First-principles data

With r²SCAN, we obtain for orthorhombic SrN6 (Fddd) a unit cell dimension a of 6.121 Å, a b-axis length of 11.59 Å, a lattice parameter c of 11.76 Å, a ρ of 2.733 g/cc and a nearest-neighbor distance averaged over all atoms of 1.391 Å. When SrN6 (Fddd) is measured, a = 6.12, b = 11.546, c = 11.826 Å (single crystal, single-crystal X-ray diffraction, on the paper's own axes) and the density is 2.73 g/cm³.
With r²SCAN, we obtain for Pt2CuAl (P2/m) (-1% uniaxial strain along [001]) a unit cell dimension a of 4.388 Å, a b-axis length of 2.886 Å, a lattice parameter c of 4.779 Å, a ρ of 14.10 g/cc, a nearest-neighbor distance averaged over all atoms of 2.612 Å and a distance from platinum to the closest atom in its first coordination shell of 2.612 Å.
With PBEsol, we obtain for monoclinic RuCo4Rh3 (Cm) a unit cell dimension a of 16.81 Å, a b-axis length of 2.597 Å, a lattice parameter c of 4.390 Å, a ρ of 11.21 g/cc, a nearest-neighbor distance averaged over all atoms of 2.518 Å and an angle β between the conventional lattice vectors a and c of 93.51 deg.
With r²SCAN, we obtain for trigonal NbTaVN3 (P3m1) (at a pressure of 3 GPa) a unit cell dimension a of 3.044 Å, a lattice parameter c of 7.462 Å, a ρ of 10.17 g/cc, a nearest-neighbor distance averaged over all atoms of 2.132 Å, a distance from nitrogen to the closest atom in its first coordination shell of 2.089 Å and a maximum first-shell bond length around nitrogen of 2.221 Å.